DFT results

hexagonal Cu₇Ti (P6̄m2, #187) / GGA-PBEsol / energy of formation 0.0 eV/atom
defect chalcopyrite HgGa2Se4 (I-4), +2% uniaxial strain along [001] / HSE06@PBE / computed smallest direct gap 1.757 eV; vs experimental value: unstrained HgGa2Se4 (thiogallate, I-4): smallest direct gap 1.95 eV (300 K, optical)
orthorhombic GaIn₄P₃As₂ (Imm2, #44), biaxially strained by +2% in the (001) plane / PET-OMat-S (machine-learned potential) / volume 27 Å³/atom
triclinic C₃₂H₃₄N₂O₂S₂ (P1̄, #2), under an applied pressure of 4.5 GPa / mTASK (remark: doubtful) / hole mass (harmonic mean over directions) 6.567 m_e
triclinic C₃S₈ (P1̄, #2) / TASK / computed band gap 1.9 eV
monoclinic In₄Au₃ZnMg₂Sr₂ (Cm, #8) / r2SCAN meta-GGA / density of states within about 0.4 eV of the Fermi level 0.350 states/eV per atom
rhombohedral NiTi₃S₆ (R3̄, #148), biaxially strained by +1.6% in the (0001) plane / BEEF-vdW / density of states within about 0.2 eV of the Fermi level 0.404 states/eV per atom / energy relative to the unstrained cell 4.125 meV/atom / mean in-plane stress, positive in tension 2.531 GPa
tetragonal Ga₂CuIr₂CrHf₂ (P4̄m2, #115) / r2SCAN meta-GGA / computed band gap 0.0 eV
tetragonal Bi₃Ag₄Zn₄Sb (I4mm, #107) / r2SCAN meta-GGA (remark: doubtful: it relaxed to a cell whose proportions differ from the given one's by over 8%; without LO-TO splitting) / top optical phonon 145 cm-1
trigonal Ta₂Mo₂S₅Te₃ (P3m1, #156) / SOGGA (remark: doubtful: it includes the strain energy of another functional's geometry) / energy of formation -0.7 eV/atom
triclinic C₃₆H₃₂O₄ (P1̄, #2), under an applied pressure of 2 GPa / r2SCAN+D3(BJ) / volume 8 Å³/atom; vs experimental value: C36H32O4 (P-1) at ambient pressure: volume 9.75 Å³/atom (293 K, diffraction)
ZnCd4Se2Te3 (Cm) / GGA-PBEsol / mean electron mass 0.05 m_e